Simulation summary

Q: What does r2SCAN give for MnFeCo4Ge2 [P4/mmm, #123]?
A: The computed E_gap is 0.00 eV.

Q: What does r2SCAN give for Fe7Co [Im-3m]?
A: The formation energy per atom is -0.06 eV/atom.

Q: What does r2SCAN give for VNi2 [Fd-3m, #227]?
A: The G-modulus is 110.5 GPa and the E is 279 GPa.

Q: What does r²SCAN0 give for TlMgScF6 [F-43m, #216]?
A: The computed E_gap is 7.22 eV.

Experiment gives FeTaO4 (P42/mnm) an ordered moment of 2.96 μB (for Fe, 77 K).
Task: estimate the PBE result for FeTaO4 [P2/c, #13].
Answer: maximum on-site magnetic moment 3.71 μ_B, volume magnetization μ0M 0.00 T and energy by which FM order is favored over the best competing order -85 meV per magnetic atom

Task: estimate the r2SCAN result for beta-Cu2P2O7.
Answer: degree of spin polarisation of a current flowing in the best direction 0.0 %, largest altermagnetic band splitting 0.00 eV and mean altermagnetic band splitting 0.000 eV

Q: What does HSE06 give for ScIO5 [P-1, #2]?
A: The computed E_gap is 3.58 eV.

Q: What does r²SCAN+rVV10 give for RbBe2CN3 [C2/c]?
A: The G-modulus is 41 GPa and the E is 103 GPa.

Task: estimate the r2SCAN result for LiMnO4 [Cmcm, #63].
Answer: density 2.93 g/cm^3, formation energy with respect to competing phases 146 meV/atom and cohesive energy 4.20 eV/atom

Task: estimate the HSE06 result for LiCaZnO2F [P3m1].
Answer: formation energy per atom -2.42 eV/atom

Task: estimate the PBE result for SmAgGe [P63mc, #186].
Answer: density 8.21 g/cm^3 and total density of states (TDOS) at EF 0.13 per eV per atom

Task: estimate the the Hubbard-I limit (on PBEsol, with multiplets scaled to measurement) result for Ca3SmMgCu [F-43m].
Answer: unoccupied 4f level position (EF = 0) 0.48 eV and mean lanthanide oxidation state in the Hubbard-I limit 3

Task: estimate the r2SCAN result for ScNbSb [I4/mmm, #139].
Answer: mean atomic volume 21.2 Å3/atom

Task: estimate the r2SCAN result for Li8Ni2Rh5B4 [Amm2, #38].
Answer: mean atomic volume 11.4 Å3/atom

Q: What does r²SCAN+rVV10 give for VReCl6 [Fm-3m, #225]?
A: The mean atomic volume is 27.5 Å3/atom.

Q: What does r2SCAN give for UFe2P2 [I4/mmm, #139] (no spin)?
A: The bulk elastic modulus is 222 GPa.

Task: estimate the r2SCAN result for Ag4P2O7 [Fmm2].
Answer: net magnetic moment μ 0.00 μ_B/atom

Task: estimate the r2SCAN result for Na3BP2 [C2/c, #15].
Answer: optical dielectric constant calculated with r2SCAN 4.95

Task: estimate the HSE06 result for KAlTiO4 [P63, #173].
Answer: computed E_gap 6.02 eV

Q: What does r2SCAN give for NaTcSi2O6 [C2/c, #15]?
A: The density is 4.18 g/cm^3, the formation energy with respect to competing phases is 59 meV/atom and the cohesive energy is 5.82 eV/atom.

Q: What does HSE06 give for Li2SrCu2P2 [P63/mmc, #194]?
A: The formation energy per atom is -0.77 eV/atom.

Q: What does r²SCAN+rVV10 give for CaAlGeH [P3m1] (gap: HSE06, wavelength: 589, thickness: 500)?
A: The computed Kane energy parameter of the lowest vertical band-to-band transition is 1.82 eV.

Q: What does r²SCAN+rVV10 give for BiPaO4 [I41/amd, #141]?
A: The formation energy per atom is -2.89 eV/atom.

Q: What does r²SCAN+rVV10 give for BaSb2O4 [Pccn, #56]?
A: The formation energy per atom is -1.96 eV/atom.